Simulation summary

| compound | symmetry | case | theory | remark | result | measured |
|---|---|---|---|---|---|---|
| Pb3ZrTi2O9 | P4mm | Sb_Pb (site 3 of 3), 1-in-6 replacement | vdW-DF-cx | doubtful: it includes the strain energy of another functional's geometry | substitution energy 1.70 eV | - |
| dicobalt boride | I4/mcm | - | GGA-PBE | - | N(E) within ~0.2 eV of EF 1.021 states/eV per atom; spin polarization near EF -50.10 %; largest local magnetic moment (spin contribution) 1.018 Bohr magnetons | ordered moment 0.76 μB (tetragonal I4/mcm, for Co, magnetization) |
| Nb4Zn3Al6Si3 | Pmm2 | - | PET-OMat-S (machine-learned potential) | - | average volume per atom 15.5 Å^3/atom | - |
| TaWGe2Si2 | C2/m | - | GGA-PBE | - | a-axis length 8.860 Å; length of lattice vector b 3.320 Å; c-axis lattice parameter 6.633 Å; theoretical density 10.39 g/cm^3; average nearest-neighbor distance 2.705 Å; angle β between the conventional lattice vectors a and c 112.0 ° | - |
| KTiZr2O6 | Amm2 | - | r²SCAN | doubtful | N(E) within ~0.4 eV of EF 0.251 states/eV per atom; spin polarization near EF 71.59 % | - |
| HfCd (1 1 0) surface | P4/nmm | 4.3 Å thick film | PET-MAD-S 1.6 (machine-learned potential) | - | surface energy per unit area 1.48 J/m² | - |
| theta-aluminum oxide (0 0 1) surface | - | 16.4 Å thick film | GGA-PBEsol | - | CBM depth below vacuum 3.78 eV | Al2O3 (amorphous): electron affinity 3 eV |
| Ga2TeSe | - | free-standing 2D crystal | HSE06+D3(BJ) | - | CBM depth below vacuum 3.57 eV | - |
| CsKBr2 | R-3m | - | GGA-PBE | - | electron effective mass m* 0.39 mₑ | - |
| PdNiGe2 (1 0 0) surface | Pmn2_1 | 3.5 Å thick film | GGA-PBE | - | N(E) within ~0.2 eV of EF 0.639 states/eV per atom | - |
| hcp technetium (0001) surface | - | 17.6 Å thick film | GGA-PBEsol | - | surface energy per unit area 2.57 J/m² | - |
| Zn3CdTe3Se | R3m | - | GGA-PBEsol | - | electron effective mass m* 0.08 mₑ | - |
| Zn5S2Te3 (11-20) surface | R3m | 8.2 Å thick film | DFT-LDA | - | E_vac − E_VBM 5.51 eV | - |
| anatase-type stannic oxide | - | F_O, 1-in-20 replacement | r²SCAN | - | computed largest gap near EF 1.933 eV; computed E_gap (HOMO-LUMO) 0.000 eV | undoped SnO2 (rutile, P42/mnm): band gap 3.6 eV (single crystal) |
| Au3Y3Se4S2 | R3 | - | GGA-PBE | - | theoretical density 6.421 g/cm^3; average nearest-neighbor distance 2.643 Å; a-axis length 7.807 Å; c-axis lattice parameter 18.19 Å; avg. distance from S to its 4 NNs 2.637 Å; avg. distance from Se to its 4 NNs 2.743 Å | - |
| Rb4HCl3 | P4/mmm | (110) surface, 12.9 Å film | PBE+D3(BJ) | - | E_vac − E_VBM 3.96 eV | - |
| BiSb | P21/m | (010) surface, 11.2 Å film | GGA-PBE | - | E_vac − E_VBM 4.46 eV | - |
| CdSiN2 | R3m | (11-20) surface, 7.9 Å film | GGA-PBE | - | average nearest-neighbor distance 1.833 Å; vertical distance between the film's topmost and bottommost nuclei 7.375 Å; minimum nearest-neighbour distance 1.650 Å | - |
| rammelsbergite (nickel diarsenide) | Pnnm | (0 0 1) surface, 7.1 Å thick film | GGA-PBEsol | - | N(E) within ~0.2 eV of EF 0.551 states/eV per atom | - |
| 6H-cadmium(II) iodide | P-3m1 | free-standing 2D crystal, 1L | HSE06+D3(BJ) | - | E_vac − E_VBM 6.96 eV | - |
| Na2TaNbS6 | R3 | - | optB88-vdW | - | formation enthalpy -1.15 eV atom⁻¹ | - |
| delta3-molybdenum mononitride | - | neutral C_i, cell size N_atoms = 32 | GGA-PBE | - | N(E) within ~0.4 eV of EF 0.419 states/eV per atom | - |
| SnSiC2 | R3m | (11-20) surface, 10.0 Å film | HSE06@PBE | - | computed lowest direct band-gap energy E_dir 1.319 eV | - |
| WMo3S8 | Cm | Cl_S (site 6 of 6), x_Cl = 12.5% | GFN1-xTB (tight binding) | - | computed largest gap near EF 0.329 eV; computed E_gap (HOMO-LUMO) 0.000 eV | - |